Computed values

[r2SCAN+D4] monoclinic Li3Ge4Cl11 [C2]: volume per atom = 24.9 Å³/atom
[LDA] tetragonal thorium antimonide (ThSb2) [P4/nmm]: volume per atom = 28.1 Å³/atom [expt.: volume 28.97 Å³/atom (diffraction)]
[r2SCAN+rVV10] tetragonal potassium cadmium arsenide (KCdAs) [P4/nmm]: volume per atom = 26.9 Å³/atom
[r2SCAN] cubic niobium nitride (NbN) [Fm-3m]: volume per atom = 10.7 Å³/atom [expt.: volume 10.52 Å³/atom (diffraction)]
[r2SCAN+rVV10] tetragonal lanthanum actinium telluride (LaAcTe) [I4/mmm]: volume per atom = 34.1 Å³/atom
[r2SCAN] Li2Hg2Al [R-3m]: volume per atom = 18.0 Å³/atom
[r2SCAN+rVV10] tetragonal magnesium indium tin arsenide (MgIn2SnAs4) [I-42m]: volume per atom = 27.7 Å³/atom
[r2SCAN] monoclinic Al3PS3 [Pm]: volume per atom = 21.4 Å³/atom
[r2SCAN+rVV10] tetragonal Nb-Mo-Al compound NbMo2Al [P42/mmc]: volume per atom = 15.7 Å³/atom
[r2SCAN] cubic ytterbium aluminum carbide (Yb3AlC) [Pm-3m]: volume per atom = 22.7 Å³/atom
[r2SCAN+rVV10] orthorhombic Cs2GeO3 [Cmce]: volume per atom = 21.1 Å³/atom [expt.: Cs2GeO3 (P21/c): volume 22.51 Å³/atom (diffraction)]
[r2SCAN] WFeSn [F-43m]: volume per atom = 16.6 Å³/atom
[r2SCAN] orthorhombic lithium bismuth telluride (LiBiTe2) [Fdd2]: volume per atom = 30.8 Å³/atom
[r2SCAN+rVV10] tetragonal WOCl4 [I4]: volume per atom = 23.1 Å³/atom [expt.: volume 23.94 Å³/atom (diffraction)]
[rev-vdW-DF2] triclinic Sb3AsO6 [P1]: volume per atom = 17.2 Å³/atom
[r2SCAN] trigonal SnSiF6 [P3]: volume per atom = 13.5 Å³/atom
[r2SCAN] hexagonal yttrium copper hydride (YCuH2) [P-6m2]: volume per atom = 12.7 Å³/atom
[r2SCAN] tetragonal Hf-Zr-Tc compound HfZrTc [I4mm]: volume per atom = 19.5 Å³/atom
[PBEsol] tetragonal lithium nickel phosphide (LiNi2P2) [I4/mmm]: volume per atom = 12.6 Å³/atom [expt.: volume 13.04 Å³/atom (diffraction)]
[r2SCAN+rVV10] tetragonal copper hafnium sulfide (Cu4HfS4) [I-42m]: volume per atom = 17.9 Å³/atom
[r2SCAN+rVV10] CaSiH [P-3m1]: volume per atom = 17.7 Å³/atom
[r2SCAN+rVV10] LaBr2 [I4/mmm]: volume per atom = 29.2 Å³/atom [expt.: LaBr2 (P63/mmc): volume 33.71 Å³/atom (diffraction)]
[r2SCAN] cubic Au-Zn-In compound AuZnIn [F-43m]: volume per atom = 20.8 Å³/atom
[HSE06+D3] claudetite II (As2O3): volume per atom = 15.9 Å³/atom [expt.: volume 15.41 Å³/atom (diffraction)]